| crystal | space group | theory | result | measured |
|---|---|---|---|---|
| Th2WTeO10 | P-1 | r²SCAN | calculated Eg (direct) 2.81 eV | - |
| LaMoBO6 | P21 | HSE06 | calculated Eg (direct) 5.51 eV; density 4.91 g cm⁻³ | - |
| ordered Cs0.5Rb0.5Au | Fm-3m | r²SCAN | calculated Eg (direct) 1.91 eV | - |
| HfSnN2 | P4/nmm | HSE06 | calculated Eg (direct) 0.80 eV; density 8.80 g cm⁻³; ΔE vs. competing phases 323 meV per atom | - |
| manganese trichloride | Cc | HSE06 | calculated Eg (direct) 1.68 eV | - |
| BiZnO3 | R3 | HSE06 | calculated Eg (direct) 2.46 eV; density 8.33 g cm⁻³ | - |
| ordered Hg0.25Zn0.75O | I-4m2 | HSE06 | calculated Eg (direct) 2.50 eV | - |
| bismuth tetroxide | C2/c | HSE06 | calculated Eg (direct) 2.42 eV | optical gap = 2.0 eV (monoclinic, powder, UV-Vis diffuse reflectance) |
| RbScSe2 | R-3m | HSE06 | calculated Eg (direct) 3.12 eV | - |
| ScCl3 | R-3 | HSE06 | calculated Eg (direct) 5.36 eV | - |
| w-BN | P63mc | HSE06 | calculated Eg (direct) 9.95 eV | BN (hexagonal (layered), P63/mmc): smallest direct gap = 6.42 eV (film, 300 K, photocurrent excitation spectroscopy) |
| Bi7Ta3O18 | C2/m | HSE06 | calculated Eg (direct) 3.68 eV | - |